Computed values

1. tellurium dibromide (TeBr2) [P42/mnm], P = 1 GPa: rev-vdW-DF2 calculated direct band gap 0.652 eV
2. MnP-type NiSi [Pnma]: LDA mean density of states in a window of roughly ±0.2 eV centred on E_F 0.268 states/eV per atom
3. B20 PtAl [P213]: revPBE (remark: doubtful: it includes the strain energy of another functional's geometry) formation energy -1.03 eV per atom [experiment: formation enthalpy -47.95 kcal/mol, or -1.04 eV/atom (298 K)]
4. Fe2Co [R32], -2.25% (0001) biaxial strain: WC mean density of states in a window of roughly ±0.2 eV centred on E_F 1.351 states/eV per atom
5. ScGe2TaO6 [Fm-3m], at 1.5 GPa: PBEsol m_e* 0.28 m_e
6. SrTlMnO3 [Cmce]: PBE+U largest atomic spin magnetic moment 3.930 μ_B
7. TiO2 [C2]: PBEsol average distance from the Ti site to its 4 nearest neighbors 1.814 angstrom
8. sodium fluoride (NaF) [Fm-3m], in the AgF lattice: HSE06 calculated E_gap 7.64 eV [experiment: unstrained NaF (Fm-3m): band gap 11.5 eV]